The (010) surface of TiMo2 (Fmmm) (9.1 Å film) was studied in PET-OMat-S (machine-learned potential), where its surface energy equals 2.35 J m⁻².
Within r²SCAN, O4TaW (#47) is found to have a density of states within about 0.4 eV of the Fermi energy of 0.389 states/eV per atom.
Within GGA-PBE, Mg_Li in rock-salt ClLi (1 in 27) is found to have a net magnetic moment of the simulation cell (spin only) of 1 μ_B and a maximum site-projected spin moment of 0.965 μ_B.
The (100) surface of InGaN2 (Pmn21) (10.2 Å film) was studied in PET-OMat-S (machine-learned potential), where its surface energy equals 1.24 J m⁻².
Within GGA-PBEsol, Sr_K (20-fold site) in glaserite K3NaO8S2 (1 in 9) is found to have a ΔE_sub of 1.26 eV.
Pd3Zn (P63/mmc) was studied in MS2 (remark: doubtful), where its density of states within about 0.4 eV of the Fermi energy equals 0.837 states/eV per atom.
a (0001)-oriented hcp Co surface (#194) (15.8 Å film) was studied in MACE-MPA-0 (machine-learned potential), where its surface energy equals 2.27 J m⁻². In experiments on Co (β (HCP), P63/mmc), the mean surface energy is 2.1 J/m².
a (010)-oriented Al4Co3 surface (#8) (5.4 Å film) was studied in GGA-PBEsol, where its mean NN distance equals 2.334 Å, its film thickness t from the outermost nuclear positions equals 4.257 Å and its minimum interatomic distance equals 2.266 Å.
A neutral Si-on-Ge antisite in GeSi4C5 (I-4m2) (50-atom cell, from the pure elements) was studied in PET-OMat-S (machine-learned potential), where its ΔEf equals -1.34 eV.
Bi substituting for Sn in SnSiC2 (P63mc) (25% Bi) was studied in PBE0, where its calculated E_LUMO − E_HOMO equals 1.589 eV, its net magnetic moment of the simulation cell (spin only) equals 1 μ_B and its maximum site-projected spin moment equals 0.402 μ_B.
Neutral Hg_Cd (next to 4 S) in Cd2HgS2Se (#156) (24-atom cell) was studied in HSE06, where its calculated maximum bandgap in the neighbourhood of the Fermi energy equals 0.917 eV and its calculated E_LUMO − E_HOMO equals 0.917 eV.
Within r²SCAN, ordered Ge1.5Si1.5N4 (#6) is found to have a unit-cell parameter a of 7.811 Å, a lattice constant b of 2.993 Å and a lattice constant c of 7.838 Å.
ordered Zr0.5Ti0.5Si2 (#38) was studied in GGA-PBE, where its density of states within about 0.2 eV of the Fermi energy equals 0.226 states/eV per atom.
Within GGA-PBEsol, Tl3Cl2I (P-6m2) is found to have a reciprocal of the direction-averaged inverse hole effective mass of 0.412 m₀.
Within PET-OMAD-S (machine-learned potential), Hg3S2Te2Zn (#8) is found to have a cell volume per atom of 27.9 Å³/atom.
Within PBE+D3(BJ), a slab model of the (001) surface of BrLi (about 14 Å thick, with Na for the outermost Li) is found to have an EA of 1.39 eV.
β-N4Sn3 was studied in GGA-PBEsol, where its C44 equals 33.37 GPa, its Poisson's ratio (Hill) equals 0.371, its hardness (Vickers, empirical estimate) equals 4.849 GPa, its polycrystalline longitudinal elastic wave velocity vl equals 5.148 km/s, its aggregate shear-wave velocity VS equals 2.333 km/s and its Debye temperature from elastic constants equals 307.2 K. Experimentally, N4Sn3 (Fd-3m) has a Vickers hardness of 11 GPa (load 1 N).
Within PBE+D3(BJ), a two-dimensional crystal of S4Ta2Zn (#164) (1 layer) is found to have an EA of 5.21 eV.
zinc-blende AsIn was studied in r2SCAN+D4, where its cell volume per atom equals 28.2 Å³/atom. Experiment gives AsIn (F-43m) a volume of 27.79 Å³/atom (diffraction).
a (110)-oriented Al4CuPt surface (#67) (8.9 Å film) was studied in r2SCAN+rVV10, where its electron work function equals 4.59 eV.
Within LDA, Ba4ICl7 (Pm) is found to have an enthalpy of formation of -2.74 eV/atom.
a (110)-oriented chalcopyrite As2BeSn surface (7.9 Å film) was studied in PBEsol+D3(BJ), where its EA equals 4.52 eV.
Within rVV10, Cu2O4S (#70) is found to have a cell volume per atom of 12.9 Å³/atom.
Within GGA-PBEsol, HfN4NbTi2 (#156) is found to have a density of states within about 0.4 eV of the Fermi energy of 0.392 states/eV per atom.
Within r²SCAN, the (110) surface of RhAl3 (P4/mmm) (6.0 Å film) is found to have a density of states within about 0.2 eV of the Fermi energy of 0.601 states/eV per atom.
CaZn2Sb2 (P-3m1) was studied in GGA-PBEsol, where its enthalpy of formation equals -0.44 eV/atom.
Within GGA-PBEsol, a (100)-oriented B2CLaNi2 surface (#139) (5.6 Å film) is found to have a density of states within about 0.2 eV of the Fermi energy of 0.472 states/eV per atom.
Within PET-OMat-S (machine-learned potential), ferroelectric LiO3Ta (#161) is found to have a cell volume per atom of 10.8 Å³/atom. When it is measured, the volume is 10.57 Å³/atom (293 K, diffraction).
Within HSE06@PBE, the (010) surface of SrSnS2 (P21/c) (17.5 Å film) is found to have a calculated band gap of 2.14 eV.
a (10-10)-oriented AuCuSn2 surface (#164) (14.7 Å film) was studied in GGA-PBEsol, where its mean NN distance equals 2.645 Å, its film thickness t from the outermost nuclear positions equals 13.07 Å and its minimum interatomic distance equals 2.602 Å.
Within HSEsol, the (010) surface of NaLiH4N2 (Fdd2) (6.3 Å film) is found to have a calculated band gap of 3.47 eV.
A (110) film of AlAs (about 14 Å thick, with Sb for the outermost As) was studied in r2SCAN+D3(BJ), where its EA equals 4.43 eV.